Hg2Cd5Zn3Se2Te8 (Pm, #6)
functional: Stillinger-Weber (force field)
K_0: 48 GPa

Ni2Re3Mn3Y4Si8 (I-42m, #121)
functional: r2SCAN
net magnetic moment μ: 0.53 Bohr magnetons per atom

Cd4SSe3 (Pmm2), Al substituting for Cd (next to 1 S and 3 Se), 1 in 16
functional: HSE06
theoretical maximum bandgap in the neighbourhood of the Fermi energy: 1.493 eV
theoretical E_LUMO − E_HOMO: 0.000 eV

Hg2Cd3S4Se (I-4m2, #119), (100) surface, 8.3 Å thin film
functional: HSE06
theoretical E_g: 1.78 eV

Zn3Cd2MgTe6 (Pm, #6), neutral V_Te defect (site 4 of 6), 24-atom simulation cell, with respect to the elemental phases
functional: PBEsol
E_f: 2.46 eV

ZnCu3Ni4 (I4/mmm, #139), (100) surface, 9.9 Å thin film
functional: r²SCAN+rVV10
theoretical E_g: 0.00 eV

C15 Ir2Yb, neutral V_Yb defect, 24 atoms/cell
functional: r2SCAN
average outward relaxation of the first-neighbor shell around the defect: -0.005 Å
largest atomic shift in the host crystal: 0.251 Å

NiTa2O6 (P42/mnm), Bi substituting for Ta, 1 in 8
functional: r²SCAN+rVV10
substitution energy E_sub: 7.95 eV

Be2SiGePSbAs2 (P1, #1)
functional: HSE06
remark: doubtful: it includes the strain energy of another functional's geometry
excess enthalpy over a mechanical mixture of P1 Be2Ge2PSbAs2 and P1 Be2Si2PSbAs2: -1.450 meV per atom

PdCo3Ti4 (R-3m, #166), (11-20) surface, 8.5 Å thin film
functional: r2SCAN
remark: doubtful
net magnetic moment μ: 0.11 Bohr magnetons per atom

diamond cubic silicon, (311) surface, H-passivated thin film, t = 9.8 Å
functional: N12
γ (relative to bulk and molecular H2): 0.496 J/m2

Ti3Se2S3Te (P1, #1)
functional: r²SCAN+D3(BJ)
DOS within ~0.4 eV of E_F: 0.292 states/eV per atom
excess enthalpy over a mechanical mixture of P31m Ti3S5Te and P31m Ti3Se5Te: -0.752 meV per atom

NbS (niobium monosulfide) (P-3m1, #164), Zr_Nb defect, site fraction 1/18
functional: PBEsol
substitution energy E_sub: -1.21 eV

Ca2AuP (Cm)
functional: PBEsol+D3(BJ)
volume: 24.8 A^3/atom

C15 Pt2Eu
functional: PBEsol
unit-cell parameter a: 7.660 Å
mass per unit volume: 16.02 g/cc
⟨d_NN⟩: 2.864 Å
average nearest-neighbor distance around Pt (CN = 6): 2.708 Å
expt.: a = 7.731 Å (diffraction)

Cd2GeSe4 (I-4, #82)
functional: r2SCAN
unit-cell parameter a: 5.749 Å
lattice constant c: 11.49 Å

Li3SbS4 (lithium thioantimonate) (I-42m, #121), W_Sb defect, site fraction 1/8
functional: HSE06
theoretical maximum bandgap in the neighbourhood of the Fermi energy: 2.097 eV
theoretical E_LUMO − E_HOMO: 1.202 eV
total spin moment per cell: 1 Bohr magnetons
largest local magnetic moment (spin contribution): 0.569 Bohr magnetons

HfTe5 (hafnium pentatelluride) (Cm, #8), two-dimensional structure, layer count 1
functional: r²SCAN+rVV10
E_vac − E_CBM: 4.34 eV

Mn2SrF6 (P-31m, #162), (10-11) surface, 3.5 Å thin film
functional: PBEsol
remark: doubtful: the result may have an error that comes from the set-up or the analysis
largest local magnetic moment (spin contribution): 4.201 Bohr magnetons

BaSr3N2FBr (P2/m)
functional: PBEsol
remark: doubtful
hole effective mass m_h* harmonically averaged over directions: 3.860 mₑ

SnV2O6 (P-31m, #162), neutral Sn_i defect, 27 atoms/cell
functional: PBEsol+DMFT
largest long-lived d-shell local moment in the paramagnetic state: 1.346 Bohr magnetons
largest instantaneous d-electron local moment: 1.859 Bohr magnetons

IrKS2, (11-20)-oriented film, ~11 Å thick, indexed on the ordered crystal's axes, outermost K replaced by Rb
functional: optPBE-vdW
valence band maximum below the vacuum level: 3.22 eV

InSb (indium antimonide), (110)-oriented film, roughly 8 angstroms thick
functional: WC
work function φ: 4.67 eV

BaScZn2 (P4/mmm), (110) surface, 10.0 Å film
functional: r2SCAN
DOS within ~0.2 eV of E_F: 0.765 states/eV per atom

Al5Ti2 (I4/mmm, #139), Ti-site vanadium, site fraction 1/10
functional: r2SCAN
DOS within ~0.4 eV of E_F: 0.655 states/eV per atom

Ir4Re (I4/m, #87)
functional: MACE-MPA-0 (machine-learned potential)
volume: 14.5 A^3/atom

LuKO2 (P63/mmc, #194), (11-20) surface, 8.4 Å thin film
functional: HSE06
valence band maximum below the vacuum level: 3.79 eV

ZnNiRhV (P4mm, #99)
functional: PBEsol
formation energy per atom: -0.31 eV/atom

Ni5Pd (P-3m1, #164), (11-20) surface, 7.6 Å thin film
functional: PBEsol
DOS within ~0.2 eV of E_F: 1.685 states/eV per atom
degree of spin polarisation around E_F: -80.62 %
largest local magnetic moment (spin contribution): 0.844 Bohr magnetons

TaTi2Si6 (C222, #21), (001) surface, 19.6 Å thin film
functional: PBEsol
DOS within ~0.2 eV of E_F: 0.428 states/eV per atom

VZrI6 (P-31m, #162)
functional: PBEsol+DMFT
remark: not the ground state
largest long-lived d-shell local moment in the paramagnetic state: 3.002 Bohr magnetons
largest instantaneous d-electron local moment: 3.146 Bohr magnetons

PdNi2Sn4 (R-3m)
functional: MACE-MPA-0 (machine-learned potential)
K_0: 88 GPa